With GGA-PBE, we obtain for KLiS (F-43m, cubic) an enthalpy of formation of -0.95 eV/atom.

With GGA-PBE, we obtain for CsGaLi4O4 (C2221, orthorhombic) a net magnetic moment μ of 0.00 Bohr magnetons per atom.

With GGA-PBE, we obtain for MgCr2O7 (P42/m) an enthalpy of formation of -1.93 eV/atom.

With HSE06 hybrid DFT, we obtain for CdF2 (P42/mnm, tetragonal) a net magnetic moment μ of 0.00 Bohr magnetons per atom.

Calculations on AcGe2Pt2 (I4/mmm, tetragonal) with r2SCAN meta-GGA yield a calculated density of 12.21 g/cm3, an atomization energy per atom of 5.42 eV/atom and a density of states at the Fermi level of 0.633 per eV per atom.

Calculations on O5TeW (C2, monoclinic) with HSE06 hybrid DFT yield a theoretical smallest valence-to-conduction band separation at the same k-point of 4.39 eV.

Calculations on HoPd2Si2 (I4/mmm) with r2SCAN meta-GGA yield an enthalpy of formation of -0.97 eV/atom.

Calculations on FLuO (P4/nmm, tetragonal) with r2SCAN meta-GGA yield a calculated density of 9.21 g/cm3 and an atomization energy per atom of 6.79 eV/atom.

Calculations on MgCoGe (Pnma) with r2SCAN meta-GGA yield a net magnetic moment μ of 0.00 Bohr magnetons per atom.

Calculations on Cu2Ni3Y (P6/mmm, hexagonal) with r2SCAN meta-GGA yield a net magnetic moment μ of 0.00 Bohr magnetons per atom.

With HSE06 hybrid DFT, we obtain for cristobalite-type BPO4 (I-4) a theoretical smallest valence-to-conduction band separation at the same k-point of 9.63 eV, a calculated density of 2.73 g/cm3 and an energy above the convex hull of competing phases of -199 meV/atom. Measurements on BPO4 (I-4) find a density of 2.76 g/cm³ (high-cristobalite type, flotation).

Calculations on Ag2Se11Zr5 (C2/m, monoclinic) with r²SCAN+rVV10 yield a net magnetic moment μ of 0.00 Bohr magnetons per atom.

With r2SCAN meta-GGA, we obtain for NbNiPt (P42nm, tetragonal) a net magnetic moment μ of 0.00 Bohr magnetons per atom.

Calculations on LiAu2I3 (C2/m) with HSE06 hybrid DFT yield a theoretical smallest valence-to-conduction band separation at the same k-point of 3.16 eV.

With GGA-PBE, we obtain for Rb3Sr2Gd3O8 (R-3m) a maximum on-site magnetic moment of 6.81 μB, a magnetization of 0.29 T and an energy by which FM order is favored over the best competing order of -4 meV per magnetic atom.

Calculations on TaB (I41/amd) with GGA-PBE yield a V/N of 11.4 Å³ per atom. When TaB (Cmcm) is measured, the volume is 11.21 Å³/atom (diffraction).

Calculations on LiScTl (P63/mmc, hexagonal) with r2SCAN meta-GGA yield a net magnetic moment μ of 0.03 Bohr magnetons per atom.

Calculations on F6MnSc (C2/c, monoclinic) with r²SCAN+U (remark: the magnetic order is undecided) yield a maximum on-site magnetic moment of 3.30 μB, a magnetization of 0.31 T and an energy by which FM order is favored over the best competing order of 0.0 meV per magnetic atom.

With r2SCAN meta-GGA, we obtain for CuNa2O2 (Immm, orthorhombic) a V/N of 12.9 Å³ per atom.

Calculations on KCr3SiO8 (Cm) with r2SCAN meta-GGA yield a theoretical smallest valence-to-conduction band separation at the same k-point of 0.37 eV.

With r2SCAN meta-GGA, we obtain for Ba2O4Re (I4/mmm, tetragonal) a V/N of 15.6 Å³ per atom.

With HSE06 hybrid DFT, we obtain for InKSn2 (P212121, orthorhombic) a theoretical band-gap energy of 0.59 eV.

Calculations on Cs2I3Rb (Immm, orthorhombic) with HSEsol yield a net magnetic moment μ of 0.00 Bohr magnetons per atom.

With r2SCAN meta-GGA, we obtain for Li17Cr7O24 (P1) (remark: the magnetic order is undecided) a maximum on-site magnetic moment of 1.65 μB and a magnetization of 0.32 T.

Calculations on EuP2Rh2 (I4/mmm, tetragonal) with r2SCAN meta-GGA yield an enthalpy of formation of -1.10 eV/atom.

With r2SCAN meta-GGA, we obtain for SiTc3Zr2 (P63/mmc, hexagonal) a V/N of 16.5 Å³ per atom.

Calculations on Y3CHSe2 (P63/mmc, hexagonal) with r2SCAN meta-GGA yield a calculated density of 5.53 g/cm3 and an energy above the convex hull of competing phases of 8 meV/atom.

With HSE06 hybrid DFT, we obtain for K3O4V (I-42m, tetragonal) a theoretical band-gap energy of 5.47 eV.

Calculations on Cr3O6V (R3, rhombohedral) (gap: own, wavelength: 589, thickness: 500) with r²SCAN+U with independent particles and r²SCAN+U's gap yield an ε∞ (IPA) of 6.20.

Calculations on scheelite-type NaO4Re with optB86b-vdW yield a calculated density of 5.44 g/cm3 and an energy above the convex hull of competing phases of -181 meV/atom. When it is measured, the density is 5.39 g/cm³ (298 K).

With r2SCAN meta-GGA, we obtain for Ta2Ni3 (Immm) a net magnetic moment μ of 0.16 Bohr magnetons per atom.

With r2SCAN meta-GGA, we obtain for AsBaFe2P (I4mm, tetragonal) an enthalpy of formation of -0.74 eV/atom.